DFT results

r²SCAN50 predicts that Pb8S3SeTe4 (R-3m, no. 166) has a calculated widest gap near the Fermi level of 2.745 eV and a calculated gap between filled and empty levels of 2.745 eV.

r²SCAN+D3(BJ)-ATM gives Sr2CdAs2 (Cmc21) a calculated widest gap near the Fermi level of 1.019 eV and a calculated gap between filled and empty levels of 1.019 eV.

GGA-PBEsol gives Pb substituting for Sn in pyrite-type SnO2 (Pa-3) (1 in 8) (remark: doubtful) a calculated widest gap near the Fermi level of 0.696 eV. In the lab, undoped SnO2 (phase not stated) shows a band gap of 3.5 eV (before swift heavy ion irradiation).

SCAN+rVV10 predicts that a neutral vacancy on the tin sublattice (VSn) in Na2MnSnSe4 (I-4, no. 82) (32 atoms per supercell) has a calculated widest gap near the Fermi level of 0.824 eV and a calculated gap between filled and empty levels of 0.301 eV.

r²SCAN gives selenium substituting for nitrogen (SeN) (site 4 of 6) in SrMoN3 (P1, no. 1) (1 in every 18 substituted) a calculated widest gap near the Fermi level of 0.314 eV and a calculated gap between filled and empty levels of 0.000 eV.

r²SCAN predicts that the neutral tin self-interstitial (Sn_i) in ZrSn2O6 (P-31m, no. 162) (27 atoms per supercell) has a calculated widest gap near the Fermi level of 1.699 eV and a calculated gap between filled and empty levels of 0.884 eV.

r²SCAN+rVV10 predicts that a neutral indium-on-aluminum antisite defect (InAl) in In3AlP2Sb2 (Fmm2, no. 42) (32 atoms per supercell) has a calculated widest gap near the Fermi level of 0.394 eV and a calculated gap between filled and empty levels of 0.394 eV.

HSE06 predicts that germanium substituting for bismuth (GeBi) (site 2 of 2) in CsRbBi2S4 (C2, no. 5) (with 25% germanium) has a calculated widest gap near the Fermi level of 2.447 eV and a calculated gap between filled and empty levels of 0.000 eV.

HSE06 gives Sc2GaAl5N8 (Cm, no. 8) a calculated widest gap near the Fermi level of 4.763 eV and a calculated gap between filled and empty levels of 4.763 eV.

DD-r²SCANH gives a neutral bismuth-on-magnesium antisite defect (BiMg) in Na3Mg2BiO6 (C2/m, no. 12) (36 atoms per supercell) (remark: doubtful) a calculated widest gap near the Fermi level of 2.256 eV.

GGA-PBEsol predicts that carbon substituting for germanium (CGe) (site 3 of 3) in triclinic CaGe2O5 (1 in every 8 substituted) (remark: doubtful: the cell isn't fully relaxed) has a calculated widest gap near the Fermi level of 2.766 eV and a calculated gap between filled and empty levels of 2.766 eV.

r²SCANh predicts that lanthanum substituting for tantalum (LaTa) in wolframite InTaO4 (P2/c, no. 13) (1 in every 4 substituted) has a calculated widest gap near the Fermi level of 3.843 eV, a net spin moment of the cell of 2 μB and a largest spin moment on one atom of 0.415 μB.

EV93 predicts that sulfur substituting for bromine (SBr) in Cs3Cl2Br (P-3m1, no. 164) (1 in every 4 substituted) has a calculated widest gap near the Fermi level of 4.031 eV and a calculated gap between filled and empty levels of 0.000 eV.

HSE06 gives phosphorus substituting for sulfur (PS) (site 1 of 3) in ordered ZnS0.5Se0.5 (Pmm2, no. 25) (1 in every 6 substituted) (remark: doubtful: the k-mesh, or the interpolation on it, may be too coarse) a calculated widest gap near the Fermi level of 2.489 eV.

r²SCAN gives Zn8S3Se4Te (Pm) a calculated widest gap near the Fermi level of 1.361 eV and a calculated gap between filled and empty levels of 1.361 eV.

GGA-PBEsol gives a neutral hydrogen interstitial (H_i) in zeta-V2O5 (42 atoms per supercell) a calculated widest gap near the Fermi level of 1.458 eV and a calculated gap between filled and empty levels of 0.000 eV. In the lab, undoped V2O5 (orthorhombic layered (Pmmn)) shows an optical gap of 2.3 eV (single crystal, 300 K, transmission EELS).

RS-DDH gives bismuth substituting for arsenic (BiAs) in BaPtAs2O8 (C2/m, no. 12) (1 in every 6 substituted) a calculated widest gap near the Fermi level of 3.592 eV and a calculated gap between filled and empty levels of 3.592 eV.

GGA-PBEsol gives N substituting for O (site 2 of 2) in NaZnSO4F (C2/c) (1 in 16) a calculated widest gap near the Fermi level of 3.298 eV and a calculated gap between filled and empty levels of 0.522 eV.

HSE06 gives Mg5VO6 (C2/m) a calculated widest gap near the Fermi level of 3.058 eV, a calculated gap between filled and empty levels of 3.058 eV and a largest spin moment on one atom of 2.391 μB.

r²SCAN predicts that a neutral vacancy on the gallium sublattice (VGa) in In3GaS3Se3 (R3, no. 146) (40 atoms per supercell) has a calculated widest gap near the Fermi level of 0.419 eV and a calculated gap between filled and empty levels of 0.000 eV.

GGA-PBEsol predicts that wurtzite CdSe (P6_3mc, no. 186) has a calculated widest gap near the Fermi level of 0.539 eV and a calculated gap between filled and empty levels of 0.539 eV. In the lab, it shows a band gap of 1.8 eV (hexagonal).

LDA predicts that tellurium substituting for arsenic (TeAs) (site 1 of 3) in ordered GaP0.125As0.875 (Fmm2, no. 42) (1 in every 21 substituted) has a calculated widest gap near the Fermi level of 0.343 eV and a calculated gap between filled and empty levels of 0.000 eV.

HSE06 gives a neutral gallium-on-nitrogen antisite defect (GaN) (next to 1 B) in Ga2BN3 (Imm2, no. 44) (30 atoms per supercell) a calculated widest gap near the Fermi level of 1.792 eV and a calculated gap between filled and empty levels of 1.792 eV.

r²SCAN+rVV10 predicts that mercury substituting for thallium (HgTl) (12-fold site) in AgTl3Te2 (P2_1/c, no. 14) (1 in every 12 substituted) has a calculated widest gap near the Fermi level of 0.657 eV and a calculated gap between filled and empty levels of 0.000 eV.

HSE06 predicts that Mo substituting for Al in MgAl2O4 (Cmcm) (1 in 12) has a calculated widest gap near the Fermi level of 3.275 eV, a calculated gap between filled and empty levels of 3.275 eV, a net spin moment of the cell of 3 μB and a largest spin moment on one atom of 1.850 μB.

DD-r²SCANH predicts that Tl4SiS4 (Cc, no. 9) has a calculated widest gap near the Fermi level of 3.099 eV and a calculated gap between filled and empty levels of 3.099 eV. Experimentally, Tl4SiS4 (phase not stated) has a band gap of 2.2 eV.

r²SCAN predicts that bismuth substituting for vanadium (Bi_V) in MgVO3 (Cmcm, no. 63) (1 in every 8 substituted) has a calculated widest gap near the Fermi level of 0.980 eV and a calculated gap between filled and empty levels of 0.737 eV.

HSE06 gives a neutral vacancy on the lead sublattice (VPb) (site 2 of 2) in Pb6S2SeTe3 (C2/m, no. 12) (36 atoms per supercell) a calculated widest gap near the Fermi level of 1.191 eV and a calculated gap between filled and empty levels of 0.000 eV.

HSE06 predicts that a neutral Bi-on-La antisite in LaBiO3 (R-3) (30-atom cell) has a calculated widest gap near the Fermi level of 3.696 eV and a calculated gap between filled and empty levels of 3.696 eV.

r²SCAN+D3(BJ) predicts that hydrogen substituting for oxygen (HO) (site 1 of 3) in SO3 (P2_1/c, no. 14) (1 in every 24 substituted) has a calculated widest gap near the Fermi level of 3.400 eV.

r²SCAN predicts that phosphorus substituting for tellurium (PTe) (next to 2 Hg and 2 Mg) in Mg2Cd2HgTe5 (Cm, no. 8) (1 in every 15 substituted) has a calculated widest gap near the Fermi level of 1.508 eV and a calculated gap between filled and empty levels of 0.000 eV.

HSE12s predicts that LiNbO2 (P63/mmc) has a calculated widest gap near the Fermi level of 2.382 eV and a calculated gap between filled and empty levels of 2.382 eV.